Calculated properties

- c-boron nitride, at 1.5 gigapascals: r2SCAN meta-GGA average volume per atom 5.9 Å^3/atom [lab value: BN (F-43m) at ambient pressure: volume 5.91 Å³/atom (diffraction)]
- cuprous sulfide (Cu<sub>2</sub>S) (No. 224): MACE-MPA-0 (machine-learned potential) average volume per atom 20.4 Å^3/atom [lab value: Cu2S (P43212): volume 15.02 Å³/atom (diffraction)]